DFT results

[GGA-PBE] orthorhombic HfSe8Ti2Zr in Cmm2: density ρ = 5.532 g/cc, average nearest-neighbor distance ⟨d_NN⟩ = 2.522 Å, cell parameter a = 8.982 Å, lattice parameter b = 8.985 Å, unit-cell edge length c = 7.419 Å, average Se-site bond length (3 nearest neighbors) = 2.620 Å
[r²SCAN] w-BN in P63mc, +1.5% uniaxial strain along [0001]: theoretical lowest direct bandgap = 8.697 eV [measured: BN (hexagonal (layered), P63/mmc): smallest direct gap = 6.42 eV (film, 300 K, photocurrent excitation spectroscopy)]
[PET-OMat-S (machine-learned potential)] orthorhombic CoFe4 in Fmmm: volume per atom = 11.5 Å3/atom
[GGA-PBEsol] CdZnW2O8 in P2, -3% biaxial strain in the (001) plane, other dimensions held: average nearest-neighbor distance ⟨d_NN⟩ = 1.879 Å, distance from oxygen to the closest atom in its first coordination shell = 1.791 Å, distance from oxygen to the furthest atom in its first coordination sphere = 2.397 Å
[GW (G0W0@PBEsol)] O3-NaO2Sc, under biaxial strain of +1.5% in the (0001) plane: theoretical lowest direct bandgap = 6.790 eV
[GGA-PBE] FLi: average ε_∞ = 2.042, isotropically averaged refractive index n(λ → ∞) = 1.429, linear birefringence (e-ray index minus o-ray index) = 0.000 [measured: electronic permittivity = 1.96, refractive index = 1.392 (single crystal, average index)]
[r²SCAN] tetragonal In3PSb2 in I-4m2 (remark: doubtful: it includes the strain energy of another functional's geometry): formation energy = -0.24 eV atom⁻¹
[GGA-PBEsol] rhombohedral BeCdSSe in R3m: volume per atom = 20.6 Å3/atom
[SevenNet-0 (machine-learned potential)] tetragonal Al4CuNi3 in P4/mmm: second-order elastic constant C44 = 38.28 GPa
[EAM (force field)] monoclinic Mo2TaW2 in C2/m, under biaxial strain of -0.8% in the (001) plane: volume per atom = 16.0 Å3/atom
[GW (G0W0@PBE)] Y2ScBN4 in P2/m (remark: doubtful: the step to a band edge, which was taken from another method's bands, may not hold here): theoretical lowest direct bandgap = 0.825 eV
[GGA-PBE] rhombohedral MgO6Sn2Zn in R3: volume per atom = 11.8 Å3/atom
[GGA-PBEsol] tetragonal Nb2Ru3Ta in P4/mmm (remark: doubtful: it includes the strain energy of another functional's geometry): formation energy = -0.22 eV atom⁻¹
[SevenNet-0 (machine-learned potential)] orthorhombic O4TaY in Cmmm: isotropic shear modulus μ (Hill approximation) = 62.83 GPa, modulus of elasticity (Hill average) = 167.1 GPa, Poisson's ratio ν_H in the Hill approximation = 0.330, longitudinal sound velocity v_l (polycrystalline) = 6.060 km s⁻¹, transverse sound velocity v_t of the polycrystalline aggregate = 3.052 km s⁻¹, Debye characteristic temperature from elastic data = 425.8 K [measured: O4TaY (P2/c): Young's modulus = 182 GPa (film, nanoindentation)]
[MACE-MPA-0 (machine-learned potential)] RbLiNb2O6 in R32: formation energy = -2.48 eV atom⁻¹
[GGA-PBEsol] AuCu2 in Fm-3m: density ρ = 10.99 g/cc, average nearest-neighbor distance ⟨d_NN⟩ = 2.514 Å, cell parameter a = 5.807 Å, average Cu-site bond length (4 nearest neighbors) = 2.514 Å